Compound; Symmetry; Method; Remark; Result; experimental value
IrNi₃Ge₂Si₂; No. 6; MACE-MPA-0 (machine-learned potential); -; "isotropic shear modulus μ (Hill approximation) 69.68 GPa; Young's modulus E in the Hill approximation 181.5 GPa; Poisson's ratio (Hill) 0.302"; -
cristobalite-type germanium oxide; No. 92; GGA-PBEsol; -; "isotropic shear modulus μ (Hill approximation) 23.43 GPa; Young's modulus E in the Hill approximation 49.23 GPa; elastic stiffness constant C11 42.08 GPa; elastic stiffness constant C12 1.91 GPa; elastic stiffness constant C13 9.02 GPa; elastic stiffness constant C33 40.60 GPa"; "GeO2 (amorphous): Young's modulus = 43.1 GPa; GeO2 (rutile structure, P42/mnm): shear modulus = 150.8 GPa (298 K, isotropic average)"
Sc₈YGaN₁₀; No. 10; PET-MAD-S 1.6 (machine-learned potential); -; "isotropic shear modulus μ (Hill approximation) 144.3 GPa; Young's modulus E in the Hill approximation 346.9 GPa; max. Γ phonon freq. (computed cell) 680.0 1/cm; energy relative to the composition-weighted average of Sc₄GaN₅ and Sc₄YN₅ in their R3̄m forms 16.59 meV atom⁻¹"; -
SnSi₆C₇; No. 160; PET-OMat-S (machine-learned potential); -; "isotropic shear modulus μ (Hill approximation) 157.1 GPa; Young's modulus E in the Hill approximation 367.9 GPa; elastic stiffness constant C11 406.8 GPa; elastic stiffness constant C12 87.42 GPa; elastic stiffness constant C13 52.08 GPa; elastic stiffness constant C33 481.3 GPa"; -
Ni₄P₂SbAsS₄; No. 1; SevenNet-l3i5 (machine-learned potential); -; "isotropic shear modulus μ (Hill approximation) 37.18 GPa; Young's modulus E in the Hill approximation 100.0 GPa; max. Γ phonon freq. (computed cell) 409.1 1/cm; energy relative to the composition-weighted average of Ni₂PAsS₂ and Ni₂PSbS₂ in their P21 forms 3.955 meV atom⁻¹"; -
ordered W₀.₇₅Mo₀.₂₅Ge₀.₅Si₁.₅; No. 44; PET-OMat-S (machine-learned potential); -; "isotropic shear modulus μ (Hill approximation) 147.9 GPa; Young's modulus E in the Hill approximation 356.1 GPa; Poisson's ratio (Hill) 0.203"; -
hawleyite (cadmium(II) sulfide); -; MACE-MPA-0 (machine-learned potential); -; "isotropic shear modulus μ (Hill approximation) 14.18 GPa; Young's modulus E in the Hill approximation 38.97 GPa; elastic stiffness constant C11 60.13 GPa; elastic stiffness constant C12 47.02 GPa; elastic stiffness constant C44 23.63 GPa; Poisson's ratio (Hill) 0.374"; "CdS (P63mc): Young's modulus = 45 GPa, Poisson's ratio = 0.38; CdS (hexagonal, P63mc): shear modulus = 15 GPa (polycrystal, 293 K)"
FeCo₂Ni₃; No. 12; PET-OMat-S (machine-learned potential); -; "isotropic shear modulus μ (Hill approximation) 91.23 GPa; Young's modulus E in the Hill approximation 231.3 GPa; Poisson's ratio (Hill) 0.268; isotropic aggregate V_P 5.700 km/s; isotropic aggregate V_S 3.211 km/s; elastic-constant Debye temperature T_D 479.1 K"; -
WSiC2; P3m1; PET-OMAD-S (machine-learned potential); -; "isotropic shear modulus μ (Hill approximation) 80.23 GPa; Young's modulus E in the Hill approximation 215.2 GPa; elastic stiffness constant C11 339.3 GPa; elastic stiffness constant C12 138.3 GPa; elastic stiffness constant C13 163.0 GPa; elastic stiffness constant C33 451.2 GPa"; -
K₂AgInCl₆; No. 225; PET-OMAD-S (machine-learned potential); -; "isotropic shear modulus μ (Hill approximation) 9.56 GPa; Young's modulus E in the Hill approximation 26.07 GPa; elastic stiffness constant C11 52.93 GPa; elastic stiffness constant C12 21.23 GPa; elastic stiffness constant C44 6.73 GPa; Poisson's ratio (Hill) 0.363"; -
In3Ga3Al2P8; C2; PET-OMat-S (machine-learned potential); -; "isotropic shear modulus μ (Hill approximation) 40.30 GPa; Young's modulus E in the Hill approximation 101.6 GPa; max. Γ phonon freq. (computed cell) 424.0 1/cm; energy relative to the composition-weighted average of Ga₃AlP₄ and In₃AlP₄ in their Pmm2 forms 6.589 meV atom⁻¹"; -
BaPbTiSnO₆; No. 44; GGA-PBE; doubtful; "isotropic shear modulus μ (Hill approximation) 26.30 GPa; Young's modulus E in the Hill approximation 68.28 GPa; Poisson's ratio (Hill) 0.298; isotropic aggregate V_P 3.704 km/s; isotropic aggregate V_S 1.987 km/s; elastic-constant Debye temperature T_D 267.1 K"; -
CoAuIn₄; No. 166; MACE-MPA-0 (machine-learned potential); -; "isotropic shear modulus μ (Hill approximation) 28.02 GPa; Young's modulus E in the Hill approximation 74.21 GPa; elastic stiffness constant C11 110.1 GPa; elastic stiffness constant C12 52.58 GPa; elastic stiffness constant C13 50.30 GPa; elastic stiffness constant C33 107.6 GPa"; -
zirconium orthosilicate (ZrSiO₄); No. 5; PET-OMat-S (machine-learned potential); -; "isotropic shear modulus μ (Hill approximation) 28.48 GPa; Young's modulus E in the Hill approximation 73.43 GPa; Poisson's ratio (Hill) 0.289; isotropic aggregate V_P 5.641 km/s; isotropic aggregate V_S 3.071 km/s; elastic-constant Debye temperature T_D 398.2 K"; "ZrSiO4 (phase not stated): Poisson's ratio = 0.25 (298 K); ZrSiO4 (zircon, I41/amd): shear modulus = 109 GPa (single crystal, 298 K, isotropic average, nonmetamict), Young's modulus = 230 GPa (298 K, approximate), transverse speed of sound = 4.828 km/s (single crystal, 298 K, Hill average from single-crystal elastic constants, ultrasonic pulse); ZrSiO4 (zircon, metamict): longitudinal speed of sound = 8.308 km/s (single crystal, 298 K, metamict (radiation-damaged), Hill average from single-crystal elastic constants, ultrasonic pulse), Debye temperature = 607.5 K (single crystal, 298 K, from elastic constants, metamict (radiation-damaged), another sample, Hill average, ultrasonic pulse)"
Co2AgCu4; C2/m; EAM (force field); -; "isotropic shear modulus μ (Hill approximation) 30.84 GPa; Young's modulus E in the Hill approximation 85.26 GPa; Poisson's ratio (Hill) 0.382; isotropic aggregate V_P 4.239 km/s; isotropic aggregate V_S 1.851 km/s; elastic-constant Debye temperature T_D 267.1 K"; -
TiNbGe4; F222; PET-OMAD-S (machine-learned potential); -; "isotropic shear modulus μ (Hill approximation) 94.52 GPa; Young's modulus E in the Hill approximation 228.6 GPa"; -
AuCuSn2; P-3m1; PET-OMat-S (machine-learned potential); -; "isotropic shear modulus μ (Hill approximation) 28.75 GPa; Young's modulus E in the Hill approximation 76.41 GPa; elastic stiffness constant C11 102.3 GPa; elastic stiffness constant C12 56.25 GPa; elastic stiffness constant C13 54.71 GPa; elastic stiffness constant C33 139.5 GPa"; -
CeZr3O8; Pm-3m; GGA-PBE; -; "isotropic shear modulus μ (Hill approximation) 92.25 GPa; Young's modulus E in the Hill approximation 242.6 GPa; max. Γ phonon freq. (computed cell) 644.6 1/cm; Poisson's ratio (Hill) 0.315; isotropic aggregate V_P 7.316 km/s; isotropic aggregate V_S 3.803 km/s"; -
In₂ScGaAl₂N₆; No. 8; PET-OMat-S+D3(BJ) (machine-learned potential); -; "isotropic shear modulus μ (Hill approximation) 71.21 GPa; Young's modulus E in the Hill approximation 185.4 GPa; max. Γ phonon freq. (computed cell) 762.1 1/cm; energy relative to the composition-weighted average of InGaAlN₃ and InScAlN₃ in their Cm forms 5.607 meV atom⁻¹; Poisson's ratio (Hill) 0.302; isotropic aggregate V_P 6.949 km/s"; -
AlGaAsSb; Pm; r²SCAN; -; "isotropic shear modulus μ (Hill approximation) 38.34 GPa; Young's modulus E in the Hill approximation 95.40 GPa; max. Γ phonon freq. (computed cell) 362.6 1/cm; Poisson's ratio (Hill) 0.244; Vickers hardness (empirical model) 5.789 GPa; isotropic aggregate V_P 4.917 km/s"; -
Hf₆TaC₇; No. 12; PET-OMAD-S (machine-learned potential); -; "isotropic shear modulus μ (Hill approximation) 169.8 GPa; Young's modulus E in the Hill approximation 412.7 GPa"; -
alpha-cristobalite silicon dioxide; No. 92; rigid-ion Morse (force field); -; "isotropic shear modulus μ (Hill approximation) 38.96 GPa; Young's modulus E in the Hill approximation 66.47 GPa; elastic stiffness constant C11 61.25 GPa; elastic stiffness constant C12 8.71 GPa; elastic stiffness constant C13 -4.91 GPa; elastic stiffness constant C33 40.70 GPa"; shear modulus = 39.1 GPa (single crystal, Brillouin scattering), Young's modulus = 65 GPa (low cristobalite, 296 K), C11 = 59.4 GPa (single crystal, Brillouin scattering), C12 = 3.8 GPa (single crystal, Brillouin scattering), C13 = -4.4 GPa (Brillouin scattering), C33 = 42.4 GPa (Brillouin scattering)
CaSn₃Se₃S; No. 221; r²SCAN; -; "isotropic shear modulus μ (Hill approximation) 30.29 GPa; Young's modulus E in the Hill approximation 76.61 GPa; elastic stiffness constant C11 131.5 GPa; elastic stiffness constant C12 15.63 GPa; elastic stiffness constant C44 19.01 GPa; max. Γ phonon freq. (computed cell) 185.3 1/cm"; -
LaPd₂Zn; No. 194; MACE-MPA-0 (machine-learned potential); -; "isotropic shear modulus μ (Hill approximation) 28.93 GPa; Young's modulus E in the Hill approximation 76.90 GPa; elastic stiffness constant C11 123.6 GPa; elastic stiffness constant C12 62.39 GPa; elastic stiffness constant C13 50.68 GPa; elastic stiffness constant C33 105.2 GPa"; -